Calculated properties

compound  symmetry  case  theory  remark  result  lab value
AlInB$_2$N$_4$  I-42m, No. 121  -  r2SCAN  -  electron band mass 0.34 m_0  -
Hf6AlGaN  P3m1  -  PBEsol  -  formation energy from the elements -0.6 eV/atom  -
Nb3GeO6  P6322  -  MACE-MPA-0 (machine-learned potential)  -  lowest optical phonon frequency at Γ (imaginary shown as negative) 13.59 1/cm  -
MnCu4ZnInGa  P4/mmm  -  WC  doubtful: it includes the strain energy of another functional's geometry  formation energy from the elements 0.0 eV/atom  -
C$_2$H$_6$Se$_6$  P2$_1$/c, No. 14  [010] axis strained uniaxially by -0.5%  r2SCAN+D3(BJ)  -  electron band mass 1.43 m_0  -
TaHfNa$_2$O$_6$  P4/mmm, No. 123  -  PBEsol  -  lowest optical phonon frequency at Γ (imaginary shown as negative) -90.10 1/cm  -
Si$_2$CN$_4$  Aea2, No. 41  [010] axis strained uniaxially by +1%  DD-RSH-CAM  -  calculated lowest direct bandgap 7.478 eV  -
vacancy-ordered double perovskite Cs$_2$TeBr$_6$  Fm-3m, No. 225  -  DD-r2SCANH  -  calculated energy gap 3.7 eV  optical gap 1.9 eV (powder, absorption edge)